1. Ca5Se4Te [I4/m], -3% biaxial strain in the (001) plane: DFT-PBEsol V/N 25.1 Å3/atom
2. Cu1 Ir1 Ta1 [Cmcm, orthorhombic]: PET-OMAD-S (machine-learned potential) V/N 14.9 Å3/atom
3. Cd3 Mg1 Se1 Te3 [R3m, rhombohedral]: N12 V/N 32.4 Å3/atom
4. La2 Mn2 O3 Te2 [Immm, orthorhombic]: PET-OMat-S (machine-learned potential) V/N 20.9 Å3/atom
5. Y5In [P4/mmm]: SevenNet-0 (machine-learned potential) V/N 30.9 Å3/atom
6. Heusler Co2MnSb [Fm-3m, cubic], 3 GPa: SCAN+rVV10 V/N 13.0 Å3/atom
7. Li1 Na1 Nb2 O6 [Pmm2, orthorhombic]: DFT-PBEsol V/N 12.4 Å3/atom
8. Co3 Mg4 Pt1 Sb4 [P-43m, cubic]: DFT-HSE06 V/N 18.5 Å3/atom
9. Ca1 Sb1 Sr1 [I4/mmm, tetragonal], 8 GPa: vdW-DF-C09 V/N 28.3 Å3/atom
10. Al1 Pt4 Ti1 [Cmmm, orthorhombic]: EAM (force field) (remark: doubtful: it relaxed to a cell whose proportions differ from the given one's by over 8%) V/N 15.4 Å3/atom
11. WNi2 [Immm], +1% biaxial strain in the (001) plane: DFT-HSE06 V/N 12.2 Å3/atom
12. orthorhombic PtSi [Pnma], -2% uniaxial strain along [001]: mBEEF V/N 14.5 Å3/atom [observed: unstrained PtSi (Pnma): volume 14.79 Å³/atom (diffraction)]
13. cubic perovskite SrNbO3 [Pm-3m]: MACE-MPA-0 (machine-learned potential) V/N 13.6 Å3/atom [observed: SrNbO3 (Pnma): volume 13.07 Å³/atom (diffraction)]
14. Ge1 Ir1 Mo1 [F-43m, cubic]: DFT-r2SCAN V/N 17.1 Å3/atom
15. Ag2 B1 C2 [I4/mmm, tetragonal]: HSE12 V/N 12.8 Å3/atom
16. CuAg7S4 [Cm]: rVV10 V/N 19.8 Å3/atom
17. Br3 Ca3 Sb1 [Pm-3m, cubic]: MACE-MPA-0 (machine-learned potential) V/N 33.0 Å3/atom
18. ordered In0.8Al0.2P [Imm2, orthorhombic]: r2SCAN+D3(BJ) V/N 24.3 Å3/atom
19. H1 I2 Nd1 [P63/mmc, hexagonal]: rVV10 V/N 28.6 Å3/atom
20. La1 Sn1 Zn1 [P4/nmm, tetragonal]: MACE-MPA-0 (machine-learned potential) V/N 26.3 Å3/atom
21. Be1 Hg1 S4 Zn2 [R3m, rhombohedral]: DFT-r2SCAN V/N 19.7 Å3/atom
22. Co1 Lu1 Zn1 [Imma, orthorhombic]: DFT-r2SCAN V/N 15.6 Å3/atom
23. ScZr2N [Cmmm]: PET-MAD-S 1.6 (machine-learned potential) V/N 18.4 Å3/atom
24. Ru1 V2 [C2/m, monoclinic]: DFT-PBEsol V/N 13.0 Å3/atom